crystal & space group & system & functional & result & measured \\
\hline
NbOBr3 & C2, monoclinic & - & r²SCAN+rVV10 & mean atomic volume 26.1 A^3/atom & - \\
Tl3TmU3O12 & R-3m, rhombohedral & - & r²SCAN & mass density 9.03 g/cc; formation energy with respect to competing phases 49 meV atom⁻¹ & - \\
NaCuF4 & I4/mcm, tetragonal & - & r²SCAN & ε_inf 2.56; lowest optical phonon frequency 66 cm-1; maximum zone-center phonon frequency with LO-TO splitting 704 cm-1; frequency of Na vibrating in phase with its periodic images 188 cm-1 & - \\
MoI2F6 & Fmm2, orthorhombic & - & optB86b-vdW & magnetic moment per atom 0.00 μ_B/atom & - \\
Ba3Zn2As2O2 & R-3m & - & r²SCAN & high-frequency dielectric constant ε∞ (r2SCAN) 8.14 & - \\
imiterite (Ag2HgS2) & P21/c, monoclinic & temperature: 300 & r²SCAN & highest principal lattice thermal conductivity (LTC) at 300 K from an r2SCAN phonon BTE calculation 0.53 W m⁻¹ K⁻¹; mean κ_lat at 300 K with no phonon–isotope scattering (r2SCAN phonon BTE) 0.51 W m⁻¹ K⁻¹; Γ_4ph/Γ_total of heat-carrying phonons at 300 K (r2SCAN, BTE) 34 %; mean free path above which phonons carry half of the heat at 300 K (Boltzmann transport, r²SCAN) 2.2 nm & - \\
SrAsBr & P21/m, monoclinic & gap: HSE06, wavelength: 589, thickness: 500 & r²SCAN+rVV10 with independent particles and HSE06's gap, at long wavelengths & long-wavelength refractive index (IPA) 2.63; static birefringence Δn (IPA) 0.524 & - \\
CdI2-type RhTe2 & - & - & r²SCAN & ρ(300 K) 37.4 μΩ·cm & - \\
wolframite-type ZnWO4 & - & - & HSE & mean atomic volume 11.1 A^3/atom & volume = 11.07 Å³/atom (293 K, diffraction) \\
Mg2IrH7 & Fm-3m & - & r²SCAN & magnetic moment per atom 0.00 μ_B/atom & - \\
CdGeSeBr2 & Cmcm & - & r²SCAN & magnetic moment per atom 0.00 μ_B/atom & - \\
TiMoB4 & Immm & - & r²SCAN & magnetic moment per atom 0.00 μ_B/atom & - \\
CsZn2AsH2 & P-3m1 & - & derived from G0W0@r²SCAN (with r²SCAN's spin-orbit coupling added) & theoretical G0W0+SOC band-gap mismatch relative to a target of 1.7 eV 0.07 eV & - \\
BaAg4Sb2 & Cmmm, orthorhombic & - & GGA-PBEsol & magnetic moment per atom 0.00 μ_B/atom & - \\
LiHg2TaF8 & C2/c, monoclinic & - & HSE & ε_inf 2.36; min ω_opt(Γ) -36 cm-1; maximum zone-center phonon frequency with LO-TO splitting 698 cm-1 & - \\
KNa2AgBr4 & P4/mmm, tetragonal & - & r²SCAN+rVV10 & magnetic moment per atom 0.00 μ_B/atom & - \\